Within MACE-MPA-0 (machine-learned potential), MgCd₃Zn₃O₇ (Cm, #8) is found to have a shear modulus (VRH average) of 28.96 GPa, a modulus of elasticity (Hill average) of 79.51 GPa, a Hill-averaged Poisson ratio of 0.372, a polycrystalline longitudinal sound velocity of 5.037 km/s, a polycrystalline shear wave velocity of 2.270 km/s and an elastic-constant Debye temperature T_D of 315.3 K. KSn₂AsBr₂ (P6̄m2, #187) was studied in rev-vdW-DF2 (remark: doubtful), where its shear modulus (VRH average) equals 12.90 GPa, its modulus of elasticity (Hill average) equals 33.94 GPa, its elastic stiffness coefficient c11 equals 40.25 GPa, its elastic stiffness coefficient c12 equals 23.94 GPa, its elastic stiffness coefficient c13 equals 22.68 GPa and its elastic stiffness coefficient c33 equals 60.37 GPa. Within SevenNet-0 (machine-learned potential), InGa₅P₆ (R3, #146) is found to have a shear modulus (VRH average) of 30.44 GPa, a modulus of elasticity (Hill average) of 80.11 GPa, an elastic stiffness coefficient c11 of 113.4 GPa, an elastic stiffness coefficient c12 of 54.06 GPa, an elastic stiffness coefficient c13 of 47.48 GPa and an elastic stiffness coefficient c33 of 127.8 GPa. NbCo₂Ni (Pmm2, #25) was studied in PET-OMat-S (machine-learned potential), where its shear modulus (VRH average) equals 83.47 GPa, its modulus of elasticity (Hill average) equals 216.7 GPa, its Hill-averaged Poisson ratio equals 0.298, its polycrystalline longitudinal sound velocity equals 5.703 km/s, its polycrystalline shear wave velocity equals 3.060 km/s and its elastic-constant Debye temperature T_D equals 437.8 K. Within MACE-MPA-0 (machine-learned potential), SrAl₂TiO₆ (P4/mmm, #123) is found to have a shear modulus (VRH average) of 104.4 GPa, a modulus of elasticity (Hill average) of 263.4 GPa, an elastic stiffness coefficient c11 of 326.1 GPa, an elastic stiffness coefficient c12 of 132.8 GPa, an elastic stiffness coefficient c13 of 96.65 GPa and an elastic stiffness coefficient c33 of 351.9 GPa. ZrMoN₂ (P3̄m1, #164) was studied in PET-OMAD-S (machine-learned potential), where its shear modulus (VRH average) equals 184.9 GPa, its modulus of elasticity (Hill average) equals 455.1 GPa, its elastic stiffness coefficient c11 equals 456.3 GPa, its elastic stiffness coefficient c12 equals 133.9 GPa, its elastic stiffness coefficient c13 equals 192.5 GPa and its elastic stiffness coefficient c33 equals 638.9 GPa. Ag4OI2 (I4/mmm) was studied in SevenNet-l3i5 (machine-learned potential), where its shear modulus (VRH average) equals 7.41 GPa, its modulus of elasticity (Hill average) equals 21.09 GPa, its elastic stiffness coefficient c11 equals 73.29 GPa, its elastic stiffness coefficient c12 equals 39.22 GPa, its elastic stiffness coefficient c13 equals 40.43 GPa and its elastic stiffness coefficient c33 equals 43.16 GPa. Within PBE+D3(BJ), zinc-blende GaP (F-43m) is found to have a shear modulus (VRH average) of 52.91 GPa, a modulus of elasticity (Hill average) of 131.0 GPa, an elastic stiffness coefficient c11 of 132.2 GPa, an elastic stiffness coefficient c12 of 58.66 GPa and an elastic stiffness coefficient c44 of 67.56 GPa. When it is measured, the shear modulus is 56.5 GPa, the Young's modulus is 140 GPa, the C11 is 141.2 GPa (single crystal, 300 K), the C12 is 62.53 GPa (single crystal, 300 K) and the C44 is 70.47 GPa (single crystal, 300 K). Within PET-OMat-S (machine-learned potential), RuGe (Pm3̄m, #221) is found to have a shear modulus (VRH average) of 66.77 GPa, a modulus of elasticity (Hill average) of 180.3 GPa, an elastic stiffness coefficient c11 of 374.0 GPa, an elastic stiffness coefficient c12 of 113.3 GPa, an elastic stiffness coefficient c44 of 41.18 GPa and a Hill-averaged Poisson ratio of 0.350. NbV₂W₃ (Cmmm, #65) was studied in SevenNet-l3i5 (machine-learned potential), where its shear modulus (VRH average) equals 58.56 GPa and its modulus of elasticity (Hill average) equals 163.8 GPa. Within MACE-MPA-0 (machine-learned potential), BeGeBi₂ (R3m, #160) is found to have a shear modulus (VRH average) of 13.08 GPa, a modulus of elasticity (Hill average) of 35.85 GPa, an elastic stiffness coefficient c11 of 64.59 GPa, an elastic stiffness coefficient c12 of 36.64 GPa, an elastic stiffness coefficient c13 of 35.75 GPa and an elastic stiffness coefficient c33 of 68.12 GPa. MnCu₃N (P4/mmm, #123) was studied in SevenNet-l3i5 (machine-learned potential) (remark: not the ground state), where its shear modulus (VRH average) equals 44.00 GPa, its modulus of elasticity (Hill average) equals 122.3 GPa, its elastic stiffness coefficient c11 equals 281.5 GPa, its elastic stiffness coefficient c12 equals 100.5 GPa, its elastic stiffness coefficient c13 equals 128.7 GPa and its elastic stiffness coefficient c33 equals 422.7 GPa. ordered Cd₀.₅Hg₀.₅Te (P3m1, #156) was studied in GGA-PBEsol (remark: doubtful), where its shear modulus (VRH average) equals 12.75 GPa, its modulus of elasticity (Hill average) equals 34.71 GPa, its elastic stiffness coefficient c11 equals 60.13 GPa, its elastic stiffness coefficient c12 equals 36.55 GPa, its elastic stiffness coefficient c13 equals 27.70 GPa and its elastic stiffness coefficient c33 equals 71.69 GPa. Within PET-MAD-S 1.6 (machine-learned potential), rubidium lead iodide (Cmcm, #63) is found to have a shear modulus (VRH average) of 7.12 GPa, a modulus of elasticity (Hill average) of 18.60 GPa, a Hill-averaged Poisson ratio of 0.306, a polycrystalline longitudinal sound velocity of 2.250 km/s, a polycrystalline shear wave velocity of 1.189 km/s and an elastic-constant Debye temperature T_D of 111.7 K. MgZr₁₁Si₈ (P4/m, #83) was studied in PET-OMat-S (machine-learned potential), where its shear modulus (VRH average) equals 82.78 GPa, its modulus of elasticity (Hill average) equals 202.5 GPa, its elastic stiffness coefficient c11 equals 239.3 GPa, its elastic stiffness coefficient c12 equals 54.35 GPa, its elastic stiffness coefficient c13 equals 81.45 GPa and its elastic stiffness coefficient c33 equals 186.7 GPa. zirconium monogermanide (Fm3̄m, #225) was studied in PET-MAD-S 1.6 (machine-learned potential), where its shear modulus (VRH average) equals 33.39 GPa, its modulus of elasticity (Hill average) equals 91.37 GPa, its elastic stiffness coefficient c11 equals 268.9 GPa, its elastic stiffness coefficient c12 equals 38.99 GPa, its elastic stiffness coefficient c44 equals 9.54 GPa and its Hill-averaged Poisson ratio equals 0.368. LaSc₂S₄I (P4/mmm, #123) was studied in PET-OMAD-S (machine-learned potential), where its shear modulus (VRH average) equals 12.71 GPa, its modulus of elasticity (Hill average) equals 35.12 GPa, its elastic stiffness coefficient c11 equals 78.19 GPa, its elastic stiffness coefficient c12 equals 53.86 GPa, its elastic stiffness coefficient c13 equals 31.82 GPa and its elastic stiffness coefficient c33 equals 64.26 GPa. zinc oxide (F4̄3m, #216) was studied in GGA-PBEsol, where its shear modulus (VRH average) equals 39.58 GPa, its modulus of elasticity (Hill average) equals 108.8 GPa, its elastic stiffness coefficient c11 equals 170.7 GPa, its elastic stiffness coefficient c12 equals 132.5 GPa and its elastic stiffness coefficient c44 equals 64.23 GPa. As measured, ZnO (wurtzite, P63mc) has a shear modulus of 44 GPa (ceramic) and a Young's modulus of 124 GPa (Voigt average from measured single-crystal stiffnesses). Ge2Si (P3m1) was studied in PET-OMat-S (machine-learned potential), where its shear modulus (VRH average) equals 49.42 GPa, its modulus of elasticity (Hill average) equals 118.9 GPa, its elastic stiffness coefficient c11 equals 140.5 GPa, its elastic stiffness coefficient c12 equals 34.91 GPa, its elastic stiffness coefficient c13 equals 25.46 GPa and its elastic stiffness coefficient c33 equals 147.9 GPa. Within DFT-LDA, anatase titanium dioxide (I4₁/amd, #141) is found to have a shear modulus (VRH average) of 60.26 GPa, a modulus of elasticity (Hill average) of 164.6 GPa and a relative energy vs. the C2/m polymorph of -7.45 meV/atom. In experiments on TiO2 (P42/mnm), the Young's modulus is 285.1 GPa (Hill average of measured elastic constants). In experiments on TiO2 (tetragonal), the shear modulus is 113 GPa (293 K, polycrystal average from single-crystal data). Within PET-MAD-S 1.6 (machine-learned potential), Ti₂VCN₂ (C2, #5) (C2 order) is found to have a shear modulus (VRH average) of 156.3 GPa, a modulus of elasticity (Hill average) of 391.4 GPa, a maximum zone-centre phonon frequency ω_max of the modelled cell of 662.0 cm⁻¹, an energy per atom referenced to the Immm atomic arrangement of -9.191 meV/atom, a Hill-averaged Poisson ratio of 0.252 and a polycrystalline longitudinal sound velocity of 9.281 km/s. Within SevenNet-0 (machine-learned potential), Sc₂AlRuO₆ (R3, #146) is found to have a shear modulus (VRH average) of 61.47 GPa, a modulus of elasticity (Hill average) of 166.2 GPa, an elastic stiffness coefficient c11 of 280.5 GPa, an elastic stiffness coefficient c12 of 165.1 GPa, an elastic stiffness coefficient c13 of 144.4 GPa and an elastic stiffness coefficient c33 of 231.4 GPa. Ga3PAs2 (P3m1) was studied in GFN1-xTB (tight binding), where its shear modulus (VRH average) equals 31.59 GPa, its modulus of elasticity (Hill average) equals 80.76 GPa, its elastic stiffness coefficient c11 equals 108.0 GPa, its elastic stiffness coefficient c12 equals 41.12 GPa, its elastic stiffness coefficient c13 equals 33.65 GPa and its elastic stiffness coefficient c33 equals 113.5 GPa. Within MACE-MPA-0 (machine-learned potential), ordered Ba₀.₅Sr₀.₅ZrO₃ (Fm3̄m, #225) is found to have a shear modulus (VRH average) of 86.69 GPa, a modulus of elasticity (Hill average) of 218.8 GPa, an elastic stiffness coefficient c11 of 299.8 GPa, an elastic stiffness coefficient c12 of 79.79 GPa, an elastic stiffness coefficient c44 of 73.89 GPa and a Hill-averaged Poisson ratio of 0.262.